Simulation summary

Crystal	Symmetry	System	Method	Remark	Result	measured
Ge3S2Se4	-	sheet	r²SCAN+rVV10	doubtful	electron affinity (EA) 5.58 eV	-
Ca₂VOF₆	Cc	-	r2SCAN	-	magnetic moment 0.10 μB per atom	-
Mg2ZnP2	I4/mmm	-	PET-OMat-S (machine-learned potential)	doubtful: the cell is unstable against strain in DFT	elastic modulus C11 90.67 GPa; elastic modulus C12 41.35 GPa; elastic modulus C13 14.67 GPa; elastic modulus C33 150.6 GPa; elastic modulus C44 -11.55 GPa	-
ordered Ga₀.₅Al₀.₅Sb	R3m	-1.5% uniaxial strain along [0001]	PBEsol	-	strain averaged over the two transverse directions 0.328 %	-
Cu2SbBr	P3m1	at 2 GPa	PBE+D3	-	density of states N(E) averaged over approximately EF ± 0.4 eV 0.384 states/eV per atom	-
CsCdF₂I	Pmmm	-1% biaxial strain in the (001) plane	PBEsol	-	average electron effective mass 0.35 mₑ	-
TiMnO₃F₂	P2₁/m	-	PBE+U	-	V/N 13.1 A^3/atom	-
Ga2SSe2	P3m1	at 3 GPa	PBE+D3(BJ)	-	a 3.608 Å; unit cell dimension c 8.658 Å; mass density 5.604 g/cc; ⟨dNN⟩ 2.470 Å	-
2H-silver indium oxide	-	-2% biaxial strain in the (0001) plane	PET-OMAD-S+D3(BJ) (machine-learned potential)	-	E_strain 7.325 meV atom⁻¹; mean biaxial stress (tension positive) -4.225 GPa	-
Bi2As2SeS3Te2	-	sheet, on the lattice of Bi2Sb2SeS3Te2	revPBE	doubtful	ionization potential 5.77 eV	-
LaGa2	P6/mmm	-	PBEsol	-	V/N 23.1 A^3/atom	volume = 23.72 Å³/atom (293 K, diffraction)
GeCSi6	Cm	-2.4% biaxial strain in the (100) plane	PBEsol	-	V/N 17.4 A^3/atom	-
Gadox (gadolinium oxysulfide)	-	-	PBE	-	V/N 17.3 A^3/atom	volume = 17.12 Å³/atom (diffraction)
WNi	P4/mmm	+1.6% biaxial strain in the (001) plane	PBEsol	-	lowest ω_opt(Γ) (< 0 if imaginary) 171.7 cm-1	-
rock-salt titanium nitride	-	-	LDA	-	density of states N(E) averaged over approximately EF ± 0.4 eV 0.402 states/eV per atom	-
Hf2Zr2CN3	Imm2	+2% biaxial strain in the (010) plane	r2SCAN	-	density of states N(E) averaged over approximately EF ± 0.2 eV 0.257 states/eV per atom	-